Calculated properties

SnSi4Ge5 (space group I-4, tetragonal) / PET-OMat-S (machine-learned potential) / formation energy 0.04 eV atom⁻¹
stannite-type Cu2CdSnSe4, +3% strain applied along the [110] axis / PET-MAD-S 1.6+D3(BJ) (machine-learned potential) / atomic volume 24.3 Å³/atom [expt.: unstrained Cu2CdSnSe4 (I-42m): volume = 24.26 Å³/atom (diffraction)]
SiGe3O8 (space group Immm, orthorhombic), -1.5% (001) biaxial strain / PBE+D3(BJ) / strain energy per atom 8.806 meV per atom / mean in-plane stress (negative in compression) -10.48 GPa
Bi2S3, 2D slab, +3% uniaxial strain along the shortest lattice vector / PBEsol / effective mass of electrons 0.14 m₀
PtFe3Mn4O12 (space group P-1, triclinic) / PBE+U / a-axis lattice constant 6.512 Å / length of lattice vector b 6.512 Å / lattice parameter c 6.514 Å
Pb3HgSTe3 (space group P3m1, trigonal) / PBE (remark: doubtful) / density of states N(E) averaged over approximately E_F ± 0.2 eV 0.206 states/eV per atom
WMo3S8 (space group P-6m2, hexagonal) / PET-OMAD-S+D3(BJ) (machine-learned potential) / minimum optical phonon frequency ω_min at the Γ point (imaginary modes negative) 25.46 1/cm
AgCu2Al (space group F-43m, cubic) / PBEsol / density of states N(E) averaged over approximately E_F ± 0.2 eV 0.264 states/eV per atom / Fermi-surface average of v_F 12.41 10⁵ m/s
CuScSn2O6 (space group Amm2, orthorhombic) / TPSS (remark: doubtful: it includes the strain energy of another functional's geometry) / formation energy -1.63 eV atom⁻¹
LiCoF4 (space group P21/c), -1% uniaxial strain along [100] / MACE-MPA-0 (machine-learned potential) (remark: not the ground state) / strain energy per atom 0.196 meV per atom / uniaxial normal stress (compression negative) -0.554 GPa
Al4SeS3 (space group P3m1) / PBE+D3(BJ) / effective mass of electrons 0.51 m₀
SrCr2F8 (space group C2/m) / PBE+U / a-axis lattice constant 6.450 Å / length of lattice vector b 10.47 Å / lattice parameter c 3.870 Å / conventional unit cell angle β 97.50 °
NbCoSi2 (space group Pmmm), on the lattice of HfCoSi2 / PBE / net spin moment 0.00 Bohr magnetons per atom
GeSi7C7Sn (space group P3m1, trigonal), +1% strain applied along the [0001] axis / PBEsol / atomic volume 12.0 Å³/atom
LiCuZr4Sb6 (space group I-42m) / vdW-DF-cx / computed energy gap 0.00 eV
TaSbO5 (space group P2/m, monoclinic) / PBEsol / atomic volume 13.6 Å³/atom
HfS3 (space group P2_1/m, monoclinic), +1.5% (001) biaxial strain / PBE0 / computed minimum direct band gap 2.963 eV [expt.: HfS3 (monoclinic ZrSe3-type, P21/m): smallest direct gap = 2.3 eV (nanostructure, UV-vis-NIR absorption)]
Ti2Ru4NiAl3 (space group P4mm, tetragonal) / PET-OMat-S (machine-learned potential) (remark: without LO-TO splitting) / highest phonon wavenumber at q = 0 (without LO–TO splitting) 369 1/cm
Hf2Zr2CN3 (space group R3m, rhombohedral) / PBEsol / density of states N(E) averaged over approximately E_F ± 0.2 eV 0.282 states/eV per atom
Fe3Co3Si2 (space group R3m), +1% biaxial strain in the (0001) plane, other dimensions held / LDA / avg. NN distance r_NN 2.373 Å / shortest Co–X distance (X in the first shell) 2.364 Å / longest Co–neighbour distance in the first coordination sphere 2.410 Å
InSbTeSe (space group Ima2) / r2SCAN / formation energy -0.15 eV atom⁻¹
orthorhombic GeSe / rev-vdW-DF2 / density 5.335 g/cm^3 / avg. NN distance r_NN 2.585 Å / a-axis lattice constant 11.07 Å / length of lattice vector b 3.898 Å / lattice parameter c 4.374 Å / shortest interatomic distance involving Ge 2.585 Å [expt.: density = 5.6 g/cm³, a = 10.82, c = 4.403 Å (orthorhombic black-phosphorus-like, Pnma setting, X-ray diffraction, on the paper's own axes)]
YTaCu2Si4 (space group P4mm) / PBEsol / formation energy -0.44 eV atom⁻¹
TiMo2ReS8 (space group Pmm2, orthorhombic) / GFN1-xTB (tight binding) / density of states N(E) averaged over approximately E_F ± 0.4 eV 0.581 states/eV per atom
Au2Cu2BiSb (space group I4mm, tetragonal) / PBE (remark: doubtful: it includes the strain energy of another functional's geometry) / formation energy 0.02 eV atom⁻¹
Fe2CoMn (space group R3m, rhombohedral), -1% (0001) biaxial strain / PBEsol (remark: doubtful) / density of states N(E) averaged over approximately E_F ± 0.2 eV 1.423 states/eV per atom / Fermi-surface average of v_F 2.497 10⁵ m/s / degree of spin polarisation around E_F -3.84 % / maximum spin magnetic moment on a single atom 2.149 Bohr magnetons
Ti2TaMoSi4 (space group Pmm2, orthorhombic), +0.75% (001) biaxial strain / PBEsol / density of states N(E) averaged over approximately E_F ± 0.2 eV 0.469 states/eV per atom / strain energy per atom 1.779 meV per atom / mean in-plane stress (negative in compression) 2.015 GPa
ScInN2 (space group P3m1, trigonal) / HSE06 / computed minimum direct band gap 2.511 eV
SbAlP2 (space group R3m, rhombohedral) / PET-OMAD-S (machine-learned potential) / formation energy -0.04 eV atom⁻¹
NbWO5 (space group Amm2), +2.4% biaxial strain in the (001) plane, other dimensions held / SevenNet-0 (machine-learned potential) / strain energy per atom 21.99 meV per atom / mean in-plane stress (negative in compression) 9.742 GPa
Cd7HgS8 (space group Cm, monoclinic), +2% (010) biaxial strain / Stillinger-Weber (force field) / strain energy per atom 7.875 meV per atom / mean in-plane stress (negative in compression) 2.497 GPa
Ga2AlPAs2 (space group Imm2, orthorhombic) / GFN1-xTB (tight binding) / G_VRH 32.63 GPa / Young's modulus E in the Hill approximation 82.96 GPa / Poisson's ratio (Voigt–Reuss–Hill average) 0.271 / hardness (Vickers, empirical estimate) 4.927 GPa / aggregate compressional wave velocity V_P 4.960 km s⁻¹ / polycrystalline transverse sound velocity 2.778 km s⁻¹